DFT results

compound & space group & system & method & remark & result & lab value \\
\hline
Ca2Pt & Pnma, #62 & - & DFT (r2SCAN) & - & V/N 26 Å^3/atom & - \\
scandium oxide chloride & Pmmn, #59 & - & r²SCAN+D4 & - & volumetric mass density 2.87 g/cm³ & - \\
RbAuSe & Cmcm, #63 & - & r²SCAN+rVV10 & - & V/N 31 Å^3/atom & volume 31.76 Å³/atom (diffraction) \\
MgS3 & Fdd2, #43 & - & DFT (r2SCAN) & without LO-TO splitting & highest-frequency Γ mode without LO–TO splitting 455 1/cm & - \\
SrSb2S2 & C2/m & - & DFT (r2SCAN) & - & V/N 31 Å^3/atom & - \\
LaHSe & P-6m2 & carriers: holes & full matrix elements in PBEsol, on HSE06's bands & - & hole mobility calculated with full matrix elements 110 cm2/V·s & - \\
MgV2CN2 & P-3m1, #164 & - & PBEsol, at 300 K with vibrations & - & vibrationally corrected PBEsol equilibrium volume at 300 K 9.05 Å^3/atom & - \\
CsCuS4 & C2/c, #15 & - & hybrid DFT (HSE06) & - & calculated direct band gap 2.30 eV & - \\
Li8GeO6 & C2, #5 & - & hybrid DFT (HSE06) & - & total magnetic moment per atom 0.0 μ_B/atom & - \\
BaSeO3 & Pnma & no spin & DFT (r2SCAN) & - & ΔHf -2.0 eV per atom & BaSeO3 (P21/m): formation enthalpy -1040.6 kJ/mol (single crystal, 298 K) \\
Cs2AgCoF6 & Fm-3m, #225 & - & r²SCAN+rVV10 & - & V/N 16 Å^3/atom & - \\
zinc molybdenum oxide & I4_1md, #109 & - & DFT (r2SCAN) & - & total magnetic moment per atom 0.0 μ_B/atom & - \\
ZnFeInO4 & R3m & - & DFT (r2SCAN) & - & volumetric mass density 6.03 g/cm³; energy relative to competing phases 10 meV per atom; atomisation energy per atom 4.56 eV per atom & - \\
α-zinc dichloride & - & - & DFT (r2SCAN) & - & ε∞ (r2SCAN) 2.99 & - \\
LiRuIn2 & Fm-3m, #225 & - & isotropic Eliashberg theory in PBEsol & - & superconducting critical temperature Tc from the isotropic Eliashberg equations 0.0 K & - \\
α-boric oxide & - & - & r²SCAN, at 300 K with vibrations & - & r2SCAN volume at 300 K including vibrational effects 9.32 Å^3/atom & volume 9.05 Å³/atom (diffraction) \\
LaMgZn & P-62m, #189 & - & DFT-PBEsol & - & logarithmic average phonon frequency ω_log 9.8 meV; λL (clean limit) 107 nm; coherence length ξ of the defect-free superconductor 173 nm; relative spread of the superconducting gap Δk across the Fermi surface 33 %; λ × mean-squared phonon energy 82 meV² & - \\
RbTlBr3 & Fm-3m, #225 & - & r²SCAN+rVV10 & - & effective hole mass mh* along the direction of largest mass 0.48 m_e; energy separation to the next band at the valence band maximum 1.65 eV; minimum CB to CB+1 separation ΔE_min around the CBM 4.12 eV; closest approach in energy of the top valence band to the next lower band around the VBM 1.33 eV; abs(Ec↑ − Ec↓) 0.00 eV; depth of the highest opposite-spin valence state below the valence band maximum 0.00 eV & - \\
marcasite-type iron diselenide & - & temperature: 600, doping: 21 & DFT (r2SCAN) & - & two-signed Seebeck coefficient at 600 K 0 μV/K & - \\
alpha-sodium metathioantimonite & - & temperature: 300, bands: hse06, carriers: holes, doping: 19 & derived from HSE06 and from r²SCAN's bands fitted to HSE06's (with spin-orbit coupling) & - & calculated band gap including spin-orbit coupling 1.51 eV & band gap 1.73 eV (monoclinic, powder, 300 K, UV-Vis diffuse reflectance) \\
NiAs-type titanium monoarsenide & - & - & DFT (r2SCAN) & - & ρph(300 K) along the best-conducting direction (r2SCAN) 20.61 uOhm cm; maximum-to-minimum directional resistivity ratio from the r²SCAN functional 2.32; ρph(77 K) from Ziman's formula with r2SCAN 4.01 uOhm cm; phonon-limited (1/ρ)(dρ/dT) at T = 300 K from r2SCAN 0.38 % per K; Drude mean free time of electrons at 300 K from the r2SCAN functional 12.2 fs; ħω_p (r²SCAN) 3.48 eV & - \\
Li2ZrTeO6 & R3 & - & r²SCAN+rVV10 & - & total magnetic moment per atom 0.0 μ_B/atom & - \\
AgC2O2 & C2/m, #12 & - & r²SCAN+rVV10 & - & V/N 12 Å^3/atom & - \\
Nb6PbBi & Pm-3 & - & DFT (r2SCAN) & - & ΔHf 0.0 eV per atom & - \\
diantimony trioxide & Fd-3m, #227 & - & r²SCAN with independent particles and HSE06's gap, at 589 nm & - & birefringence at 589 nm (if below the direct band gap) 0.000; n at 589 nm (for ħω < direct Eg) 2.13 & - \\
CsNb3AsTe2 & P2_1/m, #11 & - & a learned potential, which relaxed it where DFT didn't & - & volume from machine-learning force field relaxation without DFT refinement 29.24 Å^3/atom; formation energy of the structure optimised solely with a machine-learnt potential -0.604 eV per atom; energy relative to competing phases after MLIP-only relaxation 160 meV per atom & - \\
Ba7Ca & Im-3m, #229 & - & DFT (r2SCAN) & - & ΔHf 0.0 eV per atom & - \\
NaSrAs & P-62m, #189 & - & r²SCAN+rVV10 & - & V/N 27 Å^3/atom & volume 27.04 Å³/atom (diffraction) \\
Hf(SO4)2·4H2O & Fddd, #70 & - & r²SCAN+rVV10 & - & ΔHf -1.6 eV per atom & - \\
HgAlS2 & P2_1/c, #14 & - & DD-RSH-CAM with spin-orbit coupling & - & calculated difference between the lowest direct and fundamental band gaps (E_dir − Eg) in DD-RSH-CAM 0.19 eV & - \\
Li4ZnO3 & I-4m2, #119 & - & hybrid DFT (HSE06) & - & calculated bandgap energy 4.9 eV & - \\
ThSn2O6 & P-31m, #162 & temperature: 300 & Boltzmann equation in PET-MAD, on a structure that the potential relaxed and DFT didn't & - & mean lattice thermal conductivity κL at 300 K (BTE, machine learning potential) 8.42 W/(m·K); κph at 300 K along the most thermally conductive direction, from the BTE using a machine learning potential (MLP) 8.81 W/(m·K); smallest principal value of the MLIP-based BTE lattice thermal conductivity tensor at 300 K 7.64 W/(m·K); lattice thermal conductivity anisotropy ratio κ_max/κ_min at 300 K (BTE, machine-learned potential) 1.15; average lattice thermal conductivity without isotope scattering at 300 K from the Boltzmann transport equation with a machine-learned interatomic potential 8.48 W/(m·K); phonon ⟨Γ/ω⟩ at 300 K (MLIP, BTE) 1.4 % & - \\